Q: What does GGA-PBEsol give for delafossite copper(I) chromite?
A: The computed least direct gap is 1.45 eV.
In the lab, CuCrO2 (R-3m) shows a smallest direct gap of 3.24 eV (powder, 295 K, diffuse reflectance).

Task: estimate the QSGW result for Bi2Hg3S2Cl8 (C2/m) (r2SCAN+rVV10 optimized structure).
Answer: computed least direct gap 5.46 eV
Experimentally, it has a band gap of 3.26 eV (optical measurement).

Task: estimate the rev-vdW-DF2 result for cubic perovskite potassium manganese trifluoride.
Answer: computed least direct gap 2.57 eV

Q: What does HSE06, corrected for spin-orbit coupling give for Tb4GaSbS9 (Aea2) (remark: 4f levels left out)?
A: The computed least direct gap is 3.10 eV.
In experiments on Tb4GaSbS9 (Aea2), the band gap is 2.44 eV (orthorhombic).

Task: estimate the CAM-B3LYP result for KZn4(BO3)3 (P2/c) (using the r²SCAN-relaxed structure).
Answer: computed least direct gap 7.98 eV

Q: What does HSEsol give for cotunnite-type strontium dihydride?
A: The computed least direct gap is 4.77 eV.

Task: estimate the MS2 result for Sm2Ti2O5S2 (I4/mmm) (remark: 4f levels left out).
Answer: computed least direct gap 1.19 eV
As measured, it has a band gap of 2.0 eV.

Q: What does HSE06 hybrid DFT give for delta-caesium lead iodide (Pnma)?
A: The computed least direct gap is 3.30 eV.